1. ZnTe grown in a hydrogen ambient (10^−1 bar, 830 °C, anion share 0.67) with P at a doping level of 10^18.5 cm⁻³ and given a post-growth anneal at 450 °C: VASP (PBEsol) log10 of the holes per cm³ 18.82, log10 of the solubility per cm³ 19.77, supersaturation -0.473 eV
2. CH3/SiH3-functionalized Ge(111) surface (coverages of ⅔ and ⅓, respectively) at a strain of +0.5%: DFT-PBEsol (remark: counted from the hydrogen-terminated face) added surface stress -0.263 N/m
3. GaP subjected to +0.42% strain with Mg impurities at a density of 7×10¹³ cm⁻³: VASP (PBEsol) (remark: the next with an even envelope) splitting to the next level 21.9 meV
4. Co3Tc3CaP4 in P-6m2, No. 187: DFT-r2SCAN magnetic moment 0.05 μB per atom
5. W4NaP5 in P63/mmc, No. 194, no spin: DFT-PBE formation energy -0.44 eV per atom
6. CaBaSiS4 in Pnma, No. 62: r²SCAN+U, at the ground state's structure estimated depth of Eu²⁺'s 5d level below the conduction band 0.65 eV
7. Bi2O2Se (bismuth oxyselenide) in I4/mmm, No. 139: DFT-PBEsol magnetic moment 0.00 μB per atom
8. MgCu2GeO4 in C2/c, No. 15: DFT-r2SCAN volume 10.8 Å³ per atom
9. InPbO2Cl in I4mm, No. 107: DFT-HSE06 theoretical least direct gap 2.12 eV
10. Na-doped SnSe (10^18.55 cm⁻³) grown at 300 °C with an anion share of 1: VASP (PBEsol with hybrid band edges) log10 of the holes per cm³ 18.56, acceptor level 0.00163 eV, log10 of the solubility per cm³ 19.42, supersaturation -0.206 eV
11. CuMoO4 (copper(II) molybdate) in I-4, No. 82: r²SCAN+U volume 15.8 Å³ per atom; vs experiment: CuMoO4 (P-1): volume = 12.68 Å³/atom (diffraction)
12. BaNaHTe in P-6m2, No. 187: r²SCAN+rVV10 volume 25.9 Å³ per atom
13. +2% strained Pt3Sn/Re(0001) surface at 250 °C: VASP (RPBE) lowest exchange energy with the second layer 1.11 eV, CO adsorption energy -0.776 eV, M-CO stretch of atop CO 430 cm⁻¹, C-O stretch of atop CO 2058 cm⁻¹
14. Ir2Rh4P in P4/mmm, No. 123, (0 0 1) surface plane: RPBE adsorption energy of N by RPBE 0.70 eV
15. GaNiSb in R-3m, No. 166: DFT-r2SCAN density 7.09 g/cm³, cohesive energy 3.53 eV/atom, states at Fermi level 0.382 per eV per atom
16. Os(0001) surface at a temperature of 25 °C and a pressure of 100 Pa: RPBE lowest exchange energy with the second layer 0.00 eV, barrier of O + H 1.67 eV, barrier of OH + H 0.80 eV
17. AlMg2TeI5 in Cm, No. 8, (0 1 0) surface plane: r²SCAN+rVV10 surface energy 0.08 J/m²
18. Cu13Y2Ba2 in R-3m, No. 166: DFT-r2SCAN volume 21.2 Å³ per atom
19. junction formed by annealing 60 nm of Ge containing 8×10¹⁹ cm⁻³ As over a background doping of 1×10¹⁷ cm⁻³ Ga for 0.028 s at 800 °C: VASP (r²SCAN) with the Fermi model active dopant at the surface 3.18 10¹⁹ cm⁻³
20. Sr3GeO5 in P63mc, No. 186: DFT-r2SCAN density 4.61 g/cm³, energy above competing phases 16 meV/atom, cohesive energy 5.39 eV/atom
21. ordered NpSb0.5As0.5 in R-3m, No. 166: DFT-r2SCAN density 9.55 g/cm³, energy above competing phases -64 meV/atom, cohesive energy 4.78 eV/atom, states at Fermi level 0.13 per eV per atom
22. rhombohedral samarium orthoaluminate: DFT-r2SCAN (remark: 4f moments left out) magnetic moment 0.00 μB per atom
23. L12 LaPd3 in Pm-3m: DFT-r2SCAN density 10.26 g/cm³, energy above competing phases -59 meV/atom, cohesive energy 4.88 eV/atom, states at Fermi level 0.23 per eV per atom
24. NdMg3 in Fm-3m: DFT-r2SCAN (remark: 4f moments left out) magnetic moment 0.00 μB per atom
25. GeO2, doped with 10^19 cm⁻³ Ga, grown at 800 °C with anion share 1 and 10^−1 bar of hydrogen, annealed at 750 °C: VASP (PBEsol with hybrid band edges) (remark: hydrogen from H2 or its compound with the anion, whichever gives it the lower chemical potential) acceptor level 0.178 eV
26. PtYCaGe in Amm2, No. 38: DFT-r2SCAN density 7.09 g/cm³, energy above competing phases 103 meV/atom, cohesive energy 4.91 eV/atom, states at Fermi level 0.52 per eV per atom
27. KNO2 (potassium nitrite) in Imm2, No. 44: r²SCAN+rVV10 magnetic moment 0.00 μB per atom
28. UO2Cl2 (uranyl chloride) in Pnma, No. 62, substitutional F impurity at the O site: the study of a defect (r²SCAN, against HSE06's band edges) defect's formation energy in mid-gap, under the growth that favours it -0.05 eV
29. KLiTe in P4/nmm, Sb on Te's site: r²SCAN+rVV10 width of the defect's emission band at half its height, at 300 K 0.38 eV, defect's Huang-Rhys factor 15.2
30. Cu: the Cu(100) surface with 1 O and 1 H added, structure 8060dd: DFT-r2SCAN energy from the start -0.41 eV
31. NiSmGe in P4/nmm, No. 129: DFT-PBEsol (remark: 4f levels left out) theoretical band gap 0.00 eV
32. ThS in Fm-3m: r²SCAN, for its lowest face surface energy 0.95 J/m², work function 2.04 eV; vs experiment: work function = 3.4 eV (Richardson value, A = 100 A/cm2K2, thermionic emission)